Simulation summary

Pd<sub>2</sub>NpSi<sub>2</sub> in I4/mmm was studied in DFT (r2SCAN) (remark: not the ground state), where its volume equals 17 Å³ per atom.
zinc-blende HgTe was studied in AM05, where its volume equals 35 Å³ per atom. Measurements on it find a volume of 33.70 Å³/atom (diffraction).
C4H12Al2B12Cl12 in P21/c (at 2 GPa) was studied in HSE06+D3, where its volume equals 14 Å³ per atom. When C4H12Al2B12Cl12 (P21/c) at ambient pressure is measured, the volume is 15.47 Å³/atom (100 K, diffraction).
Within DFT (PBEsol), WNb<sub>2</sub>TaC<sub>4</sub> in R3m is found to have a volume of 11 Å³ per atom.
AlHgY<sub>2</sub> in P4/mmm was studied in DFT-LDA, where its volume equals 23 Å³ per atom.
Within DFT (PBEsol), Mn<sub>2</sub>TaHf in Cmmm is found to have a volume of 14 Å³ per atom.
CuY<sub>3</sub>S<sub>6</sub> in P-1 was studied in MACE-MPA-0 (machine-learned potential), where its volume equals 23 Å³ per atom.
Within DFT (r2SCAN), Al<sub>7</sub>Ni<sub>2</sub>Nb<sub>2</sub>Ta in Cm is found to have a volume of 15 Å³ per atom.
W18O49 in P2/m (+0.75% biaxial strain in the (001) plane) was studied in DFT (r2SCAN), where its volume equals 13 Å³ per atom. In experiments on unstrained W18O49 (P2/m), the volume is 13.13 Å³/atom (diffraction).
Within DFT (r2SCAN), Al<sub>6</sub>AsP<sub>5</sub> in Cm is found to have a volume of 21 Å³ per atom.
Within DFT (PBEsol), Mn<sub>4</sub>CaBaAs<sub>4</sub> in Pm ((001) in-plane biaxial strain of +1%) is found to have a volume of 19 Å³ per atom.
Within MACE-MPA-0+D3(BJ) (machine-learned potential), C<sub>4</sub>H<sub>9</sub>N<sub>7</sub> in P2<sub>1</sub>/m (4 GPa) (remark: doubtful: it relaxed to a cell whose proportions differ from the given one's by over 8%) is found to have a volume of 9 Å³ per atom. In the lab, C4H9N7 (P21/m) at ambient pressure shows a volume of 9.42 Å³/atom (273 K, diffraction).